Calculated properties

Formula; Symmetry; Method; Cell volume per atom [Å3/atom]; experiment
dhcp aluminum; P63/mmc; EAM (force field); 16.7; Al (Fm-3m): volume 16.60 Å³/atom (diffraction)
ordered TlAl0.5In0.5Se2; I-42m; GGA-PBEsol; 26.1; -
alpha-lead fluoride; Pnma; GGA-PBE; 16.9; volume 16.01 Å³/atom (diffraction)
Zr4NbC3N2; Imm2; r²SCAN; 12.3; -
ordered Mg0.25Zn0.75S0.5Se0.5; P3m1; GGA-PBEsol; 21.6; -
ordered WS1.5Se0.5; Cm; PBE+D3(BJ); 18.0; -
zinc sulfide; P42/mnm; GGA-PBEsol; 20.2; ZnS (4-layer polytype, P63mc): volume 19.81 Å³/atom (diffraction)
ordered ZnSe0.25S0.5Te0.25; Amm2; optB88-vdW; 23.8; -
NiTi2; Fm-3m; EAM (force field); 17.8; NiTi2 (Fd-3m): volume 15.11 Å³/atom (diffraction)
Si3Ge3N8; Pm; revPBE+D3(BJ); 11.3; -
Zn2SO; Cm; PET-OMat-S+D3(BJ) (machine-learned potential); 15.4; -
Cd3SeTe2; P31m; LDA; 30.6; -
Ca4Mg3PbGe4; P-43m; GGA-PBE; 27.3; -
CuCoMnNi; P4mm; PET-OMat-S (machine-learned potential); 11.5; -
CsCl-type MgRh; -; GGA-PBEsol; 14.7; volume 14.88 Å³/atom (diffraction)
BaCo2P2O8; R-3; GGA-PBE; 12.5; volume 12.15 Å³/atom (298 K, diffraction)
ordered In0.5Al0.5As0.5Sb0.5; P3m1; GGA-PBEsol; 28.6; -
lithium tetraselenophosphate; I-42m; PBE+D3(BJ); 21.9; -
titanium monosilicide; P63/mmc; GGA-PBEsol; 16.5; -
ordered Hf0.25Ti0.5Zr0.25O2; P422; r²SCAN; 10.4; -
Ta3Nb2Si2C3; Imm2; optB88-vdW; 13.6; -
ordered AlP0.5As0.5; R3m; PBE+D4; 21.5; -
SnGe2O6; C2; rigid-ion Morse (force field); 18.3; -
SnPtS2Se2; P2/m; r²SCAN+D3(BJ); 22.5; -